{"formula": "PtPdNi2Si2Ge2", "sg": "#6", "xc": "BLYP", "D(E) averaged from about 0.4 eV below to about 0.4 eV above E_F [states/eV per atom]": 0.330, "alloy formation enthalpy from the Pm parent compounds PtPdNi2Si4 and PtPdNi2Ge4 [meV per atom]": 19.54}
{"formula": "M'-YTaO4", "sg": "#13", "observed": "formation enthalpy -2067 kJ/mol (M' monoclinic, powder, 298 K, oxide melt solution calorimetry with literature oxide enthalpies)", "xc": "PW91", "remark": "doubtful: it includes the strain energy of another functional's geometry", "formation enthalpy [eV per atom]": -3.37}
{"formula": "GaB5P3As3", "sg": "#156", "case": "Pb_{B} defect (site 3 of 5), site fraction 1/15", "xc": "LAK", "D(E) averaged from about 0.4 eV below to about 0.4 eV above E_F [states/eV per atom]": 0.063}
{"formula": "In2Ga6As6BiP", "sg": "#44", "xc": "PET-MAD-S 1.6 (machine-learned potential)", "bulk modulus B [GPa]": 59}
{"formula": "Ga5InN6", "sg": "#156", "case": "neutral V_{N} defect (site 5 of 6), 48 atoms per supercell", "xc": "r²SCAN+D4", "theoretical largest energy gap near the Fermi level [eV]": 1.450, "theoretical energy of the lowest unoccupied state relative to the highest occupied state [eV]": 0.000}
{"formula": "ordered CdSe0.2Te0.8", "sg": "#160", "case": "(11-20) surface plane, 6.8 Å thick film", "xc": "PET-OMat-S+D3(BJ) (machine-learned potential)", "surface energy σ [J m⁻²]": 0.38}
{"formula": "AlIn2BN4", "sg": "#8", "xc": "PBE", "remark": "doubtful", "average ε_∞": 8.169, "zero-frequency electronic refractive index (directional average)": 2.858}
{"formula": "Bi4SeS4Te", "sg": "#8", "xc": "revTPSS", "remark": "doubtful: it includes the strain energy of another functional's geometry", "formation enthalpy [eV per atom]": -0.31}
{"formula": "SrCaZn4P4", "sg": "C2/m", "xc": "r²SCAN", "formation enthalpy [eV per atom]": -0.83}
{"formula": "Nb2C", "sg": "P-3m1", "case": "neutral H interstitial, under -1% of biaxial strain in the (0001) plane, 27-atom cell, Nb-rich", "xc": "PET-OMat-S (machine-learned potential)", "energy of formation [eV]": -0.49}
{"formula": "MgGeO3", "case": "(100) film, about 11 Å thick (on the ordered crystal's own axes), with Te for the outermost O", "xc": "PBEsol", "remark": "doubtful", "D(E) averaged from about 0.2 eV below to about 0.2 eV above E_F [states/eV per atom]": 0.193}
{"formula": "SiC", "sg": "#8", "case": "Ga_{Si} defect (site 6 of 6), site fraction 1/12", "observed": "undoped SiC (4H, P63mc): band gap 3.2 eV (298 K)", "xc": "HSE06", "theoretical largest energy gap near the Fermi level [eV]": 1.031, "theoretical energy of the lowest unoccupied state relative to the highest occupied state [eV]": 0.000}
{"formula": "TaWN2", "sg": "#25", "xc": "r²SCAN", "cell length a [Å]": 2.881, "b [Å]": 8.699, "cell parameter along the c axis [Å]": 5.011}
{"formula": "ordered Hg0.5Zn0.5S", "sg": "#156", "case": "Ga_{Zn} defect, site fraction 1/9", "xc": "r²SCAN", "substitutional energy [eV]": 1.26}
{"formula": "WS2", "case": "P_{S} defect in a sheet, site fraction 1/24", "xc": "HSEsol", "remark": "doubtful", "E_vac − E_VBM [eV]": 6.14}
{"formula": "InGaAl2N4", "sg": "#156", "case": "(11-20) surface plane, 8.1 Å thick film", "xc": "HSE06@PBE", "CBM depth below vacuum [eV]": 3.89}
{"formula": "PtCu3", "sg": "C2/m", "case": "(010) surface, 4.1 Å film", "xc": "r²SCAN+rVV10", "electron work function [eV]": 4.74}
{"formula": "SiO2", "sg": "#9", "case": "(010) surface plane, 8.7 Å thick film", "observed": "bulk SiO2 (P42/mnm): optical gap 8.75 eV (single crystal, 290 K, optical absorption threshold)", "xc": "PBE+D3", "theoretical minimum direct band gap [eV]": 1.671}
{"formula": "GeSiO4", "sg": "Cmmm", "case": "(010) surface, 12.4 Å film", "xc": "LAK", "remark": "doubtful: it includes the strain energy of another functional's geometry", "surface energy σ [J m⁻²]": 1.24}
{"formula": "InAl2P2As", "sg": "#156", "case": "(11-20) surface plane, 8.0 Å thick film", "xc": "PBEsol", "mean nearest-neighbor separation [Å]": 2.391, "film thickness t from the outermost nuclear positions [Å]": 6.753, "minimum distance between any two atoms [Å]": 2.340}
{"formula": "fully lithiated graphite (LiC6)", "case": "(10-10) surface plane, 7.5 Å thick film", "xc": "MS2", "electron work function [eV]": 5.70}
{"formula": "ordered In0.5Ga0.5Se", "sg": "#160", "case": "two-dimensional (2D) nanosheet, 2-layer", "xc": "PBE+D3(BJ)", "theoretical band-gap energy [eV]": 1.06}
{"formula": "CdInAlO4", "sg": "#74", "case": "N_{O} defect (next to 1 Al, 1 Cd and 2 In), site fraction 1/16", "xc": "r²SCAN", "substitutional energy [eV]": 5.14}
{"formula": "TiWTaC3", "sg": "#107", "case": "vanadium replacing Ta, site fraction 1/5", "xc": "PET-OMAD-S (machine-learned potential)", "substitutional energy [eV]": 0.45}